Calculated properties

When V_Te (q = 0) (site 1 of 4) in CdZn5Te6 (space group R3, #146) (24-atom cell) is calculated with DD-PBE0, the theoretical widest gap near the Fermi level is 2.018 eV and the theoretical gap between filled and empty levels is 2.018 eV. When In substituting for Pb in NaPbIrH6 (space group F-43m) (1 in 4) is calculated with r2SCAN+rVV10, the theoretical widest gap near the Fermi level is 1.487 eV and the theoretical gap between filled and empty levels is 0.000 eV. When Cs substituting for Rb in RbH3O2 (space group Cmc21) (1 in 6) is calculated with LAK, the theoretical widest gap near the Fermi level is 4.583 eV and the theoretical gap between filled and empty levels is 4.583 eV. When a neutral Cd vacancy (site 4 of 4) in Cd4Zn4S7Te (space group Pm) (32-atom cell) is calculated with DD-r2SCANH (remark: doubtful: the moment doesn't fit the electron count, so bands are partly filled on this k-mesh), the theoretical widest gap near the Fermi level is 1.912 eV, the theoretical gap between filled and empty levels is 0.000 eV, the net spin moment of the cell is 1 μB and the largest spin moment on one atom is 0.270 μB. We ran hybrid DFT (HSE06) on Cs5AgO2Te (space group P4/mmm) and found that its theoretical widest gap near the Fermi level is 2.215 eV and its theoretical gap between filled and empty levels is 2.215 eV. When H_O (next to 1 V) in cubic ZrV2O7 (space group Pa-3, #205) (1 in 28) is calculated with DFT (r2SCAN) (remark: doubtful), the theoretical widest gap near the Fermi level is 2.495 eV. When undoped ZrV2O7 (Pa-3) is measured, the optical gap is 2.05 eV (ceramic, 298 K, UV-vis absorption). When Al substituting for Zn (site 1 of 3) in Mg3Zn3S4Se2 (space group Cm) (11.1% Al) is calculated with r2SCAN0, the theoretical widest gap near the Fermi level is 3.446 eV and the largest spin moment on one atom is 0.038 μB. We ran hybrid DFT (HSE06) on Sc_Ca in CaCr2O6 (space group C2/m, #12) (1 in 4) and found that its theoretical widest gap near the Fermi level is 1.115 eV, its theoretical gap between filled and empty levels is 0.000 eV, its net spin moment of the cell is 9 μB and its largest spin moment on one atom is 1.592 μB. We ran HSE06@PBE on He_i (q = 0) in ordered Mg0.5Zn0.5O (space group P3m1, #156) (36-atom cell) and found that its theoretical widest gap near the Fermi level is 3.744 eV and its theoretical gap between filled and empty levels is 3.744 eV. Measurements on Mg0.5Zn0.5O (alloy) find a band gap of 4.5 eV (film). When ordered PdSe0.5S1.5 (space group P21, #4) is calculated with HISS, the theoretical widest gap near the Fermi level is 1.647 eV and the theoretical gap between filled and empty levels is 1.647 eV. When In_Cd (site 2 of 3) in CdO (space group R3m, #160) (1 in 21) is calculated with hybrid DFT (HSE06), the theoretical widest gap near the Fermi level is 0.875 eV and the theoretical gap between filled and empty levels is 0.000 eV. In experiments on undoped CdO (Fm-3m), the optical gap is 2.5 eV (direct). When V_Pb (q = 0) in KPbP (space group P63mc, #186) (24-atom cell) is calculated with hybrid DFT (HSE06), the theoretical widest gap near the Fermi level is 0.840 eV and the theoretical gap between filled and empty levels is 0.000 eV. When In2Si2O7 (space group Fd-3m) is calculated with DD-RSH-CAM, the theoretical widest gap near the Fermi level is 5.018 eV and the theoretical gap between filled and empty levels is 5.018 eV. We ran hybrid DFT (HSE06) on MgSnO2 (space group Pmm2, #25) and found that its theoretical widest gap near the Fermi level is 1.811 eV and its theoretical gap between filled and empty levels is 1.811 eV. We ran DFT (PBEsol) on v_Se (q = 0) in Ag3VSe4 (space group P-43m, #215) (32-atom cell) and found that its theoretical widest gap near the Fermi level is 0.626 eV and its theoretical gap between filled and empty levels is 0.626 eV. When V_Se (q = 0) (site 5 of 7) in Hf2Zr2SSe7 (space group P3m1, #156) (48-atom cell) is calculated with r2SCANh (remark: doubtful: the moment doesn't fit the electron count, so bands are partly filled on this k-mesh), the theoretical widest gap near the Fermi level is 0.371 eV, the theoretical gap between filled and empty levels is 0.000 eV, the net spin moment of the cell is 1.5 μB and the largest spin moment on one atom is 0.154 μB. When a neutral Sb vacancy (site 2 of 3) in Al4AsSb3 (space group P3m1) (72-atom cell) is calculated with TASK (remark: doubtful), the theoretical widest gap near the Fermi level is 0.675 eV. When Br_Cl in matlockite-type CaHCl (1 in 16) is calculated with hybrid DFT (HSE06), the theoretical widest gap near the Fermi level is 5.071 eV and the theoretical gap between filled and empty levels is 5.071 eV. When In3Ga2Al3As8 (space group Cm, #8) is calculated with SCAN+rVV10, the theoretical widest gap near the Fermi level is 0.433 eV and the theoretical gap between filled and empty levels is 0.433 eV. When In3AsSSe2 (space group Pmn21) is calculated with DD-r2SCANH, the theoretical widest gap near the Fermi level is 1.290 eV and the theoretical gap between filled and empty levels is 1.290 eV. When an atomically thin sheet of Sc2S2BrI is calculated with HISS, the theoretical widest gap near the Fermi level is 3.298 eV and the theoretical gap between filled and empty levels is 3.298 eV. We ran DFT (r2SCAN) on Nb_Sb (q = 0) (4-fold site) in ScNbCo2Sb2 (space group Pmn21, #31) (24-atom cell) and found that its theoretical widest gap near the Fermi level is 0.642 eV and its theoretical gap between filled and empty levels is 0.642 eV. We ran hybrid DFT (HSE06) on kesterite Cu2ZnGeS4 (space group I-4, #82) and found that its theoretical widest gap near the Fermi level is 1.998 eV and its theoretical gap between filled and empty levels is 1.998 eV. In experiments on Cu2ZnGeS4 (I-4), the band gap is 2.11 eV (10 K, optical transmission). We ran r2SCAN+rVV10 on Ag_Cu (site 1 of 2) in Cu3PSe4 (space group Pmn21, #31) (1 in 12) and found that its theoretical widest gap near the Fermi level is 0.399 eV and its theoretical gap between filled and empty levels is 0.399 eV. Measurements on undoped Cu3PSe4 (Pmn21) find a band gap of 1.35 eV (optical band gap). When I_S (site 4 of 4) in 8H-ZnS (3.12% I) is calculated with DFT (r2SCAN) (remark: doubtful: the moment doesn't fit the electron count, so bands are partly filled on this k-mesh), the theoretical widest gap near the Fermi level is 1.785 eV and the theoretical gap between filled and empty levels is 0.000 eV. Experimentally, undoped ZnS (8H, P63mc) has a band gap of 3.83 eV. We ran r2SCAN+D3(BJ)-ATM on Mg4Al2Ta2SeN7 (space group Cm, #8) (close pair) and found that its theoretical widest gap near the Fermi level is 3.249 eV and its theoretical gap between filled and empty levels is 0.000 eV. When In5Al2P5Sb2 (space group R3m, #160) is calculated with hybrid DFT (HSE06), the theoretical widest gap near the Fermi level is 0.204 eV and the theoretical gap between filled and empty levels is 0.204 eV. When V_S (q = 0) (next to 1 Au and 3 Cr) in AuCr4GaS8 (space group F-43m, #216) (28-atom cell) is calculated with hybrid DFT (HSE06) (remark: not the ground state; doubtful: the moment doesn't fit the electron count, so bands are partly filled on this k-mesh), the theoretical widest gap near the Fermi level is 0.702 eV, the theoretical gap between filled and empty levels is 0.000 eV, the net spin moment of the cell is 25.5 μB and the largest spin moment on one atom is 3.457 μB. We ran DFT (r2SCAN) on Si15C (space group Cmm2, #35) and found that its theoretical widest gap near the Fermi level is 0.558 eV and its theoretical gap between filled and empty levels is 0.558 eV. When Li_Mg (4-fold site) in Mg3Nb6O11 (space group P-3m1, #164) (1 in 9) is calculated with hybrid DFT (HSE06) (remark: doubtful: the k-mesh, or the interpolation on it, may be too coarse), the theoretical widest gap near the Fermi level is 1.195 eV. When As_S (site 2 of 3) in Mg2Cd3S3Se2 (space group Imm2, #44) (1 in 9) is calculated with hybrid DFT (HSE06), the theoretical widest gap near the Fermi level is 1.089 eV, the theoretical gap between filled and empty levels is 0.796 eV, the net spin moment of the cell is 1 μB and the largest spin moment on one atom is 0.429 μB. We ran DFT (LDA) on Cl_Se in CdInAlSe4 (space group I-4, #82) (1 in 20) and found that its theoretical widest gap near the Fermi level is 1.039 eV and its theoretical gap between filled and empty levels is 0.000 eV.